{"compound": "perovskite-type Rh3LaB", "system": "boron-site oxygen, dopant: O, 25%", "method": "PW91", "remark": "doubtful", "electronic density of states near the Fermi level (within about 0.4 eV) [states/eV per atom]": 0.733}
{"compound": "dhcp cobalt metal", "system": "(0001) slab, film thickness 14.1 Å", "method": "DFT (PBE)", "E_vac − EF [eV]": 4.95, "measured": "Co (hcp, P63/mmc): work function 5.1 eV ((0001) face, 300 K, photoemission)"}
{"compound": "hafnium germanate", "space_group": "Cmmm, No. 65", "system": "(100) slab, film thickness 9.9 Å", "method": "HSE06@PBE", "calculated direct gap Eg,dir [eV]": 2.207}
{"compound": "wurtzite AlN", "space_group": "P63mc", "system": "(10-10) surface, 8.1 Å film", "method": "revTPSS", "remark": "doubtful: it includes the strain energy of another functional's geometry", "surface formation energy [J/m²]": 2.29}